LaAlN2 (I-42d) | DFT (r2SCAN) | calculated lowest direct bandgap: 2.74 eV
triclinic AlHfBO5 (P-1) | DFT (r2SCAN) | calculated lowest direct bandgap: 4.64 eV
rhombohedral CaBiF6 (R-3) | hybrid DFT (HSE06) | calculated lowest direct bandgap: 4.10 eV
trigonal WSeS (P-3m1) | HSE06+D3 | calculated lowest direct bandgap: 2.29 eV | calculated electronic band gap Eg with SOC included: 1.06 eV | D_calc: 9.16 g/cm3 | formation energy with respect to competing phases: 10 meV/atom [observed: WSeS (P3m1): optical gap = 1.89 eV (film, 1 layer, 4 K, reflectance contrast and photoluminescence); WSeS (alloy, P63/mmc): optical gap = 1.77 eV (1 layer, micro-photoluminescence peak)]